Calculated properties

We ran HSE06 hybrid DFT on Cs2InCrCl6 (Fm-3m) (remark: not the ground state) and found that its theoretical band gap Eg is 2.31 eV. When C2H2Cl4 (P21/c) (at 2 GPa) is calculated with MN12-SX, the theoretical band gap Eg is 6.59 eV. We ran DFT (PBEsol) on Na2H4InO4Cl (P4/nmm) and found that its theoretical band gap Eg is 3.35 eV. We ran v2-sregTM on InGaNSb (P3m1) (at 3 GPa) and found that its theoretical band gap Eg is 0.00 eV. When Pb2ScBiO6 (Fm-3m) (on the lattice of Pb2ScNbO6) is calculated with r2SCAN meta-GGA, the theoretical band gap Eg is 2.86 eV. We ran r2SCAN meta-GGA on NaAgI6 (P-1) (-0.75% biaxial strain in the (001) plane) and found that its theoretical band gap Eg is 0.46 eV. We ran HSE06 hybrid DFT on MnRu5Co6 (Cmmm) (on the lattice of MnFe5Co6) and found that its theoretical band gap Eg is 0.00 eV. We ran HSE06 hybrid DFT on K2Ti4O9 (C2/m) (at 16 GPa) and found that its theoretical band gap Eg is 5.02 eV. In the lab, K2Ti4O9 (C2/m) at ambient pressure shows a band gap of 3.54 eV (optical absorption edge). When ordered GeZnSe0.5Te1.5 (P3m1) is calculated with HSE06 hybrid DFT, the theoretical band gap Eg is 0.50 eV. When Ca3Cu2Hg2P4 (P-3m1) is calculated with GW (G₀W₀@r²SCAN) (remark: doubtful), the theoretical band gap Eg is 0.57 eV. When RhNi7 (Fm-3m) (-1.6% biaxial strain in the (001) plane) is calculated with v2-sregTM, the theoretical band gap Eg is 0.00 eV. We ran PBE0 on ordered Zr0.5Ti0.5O2 (Pmmm) and found that its theoretical band gap Eg is 4.16 eV. Experimentally, Zr0.5Ti0.5O2 (alloy, Pbcn) has a band gap of 3.65 eV (diffuse reflectance at room temperature). When NaSnAs (P63mc) is calculated with WC, the theoretical band gap Eg is 0.17 eV. Measurements on NaSnAs (P63mc) find a band gap of 0.65 eV (powder, diffuse reflectance). When ordered TaSe0.25S2.75 (Pm) (-1% biaxial strain in the (010) plane) is calculated with rev-vdW-DF2 (remark: doubtful: the gap is so narrow that the bands may be crossed or inverted), the theoretical band gap Eg is 0.03 eV. We ran DFT (PBEsol) on TiPt7 (I4/mmm) and found that its theoretical band gap Eg is 0.00 eV. When CaLaCu2Si4 (Amm2) is calculated with HSE06 hybrid DFT, the theoretical band gap Eg is 0.00 eV. When Fe6CSi2 (P-62m) (spins ferromagnetic) is calculated with HSE06 hybrid DFT, the theoretical band gap Eg is 0.00 eV. When Zr3Ni4Ge2Si2 (Immm) (+2% biaxial strain in the (010) plane) is calculated with r2SCAN meta-GGA, the theoretical band gap Eg is 0.00 eV. We ran HSE06 hybrid DFT on NbB2 (R-3m) and found that its theoretical band gap Eg is 0.00 eV. Experiment gives NbB2 (P6/mmm) a band gap of 0 eV (a metal, no gap). We ran r2SCAN meta-GGA on Al2BiSbO8 (Immm) and found that its theoretical band gap Eg is 0.99 eV. We ran HLE17 on CsNbCl3 (P63/mmc) (remark: doubtful: a missing or small moment may come from starting with too little spin, or none) and found that its theoretical band gap Eg is 0.00 eV. When AlScPt2Ga2 (P-3m1) is calculated with HSEsol, the theoretical band gap Eg is 0.00 eV. We ran rev-vdW-DF2 on ordered Hf0.5Zr0.5SiC2 (P3m1) (+4.5% biaxial strain in the (0001) plane) and found that its theoretical band gap Eg is 1.11 eV. We ran rVV10 on C3H7NO2 (P-1) and found that its theoretical band gap Eg is 5.51 eV.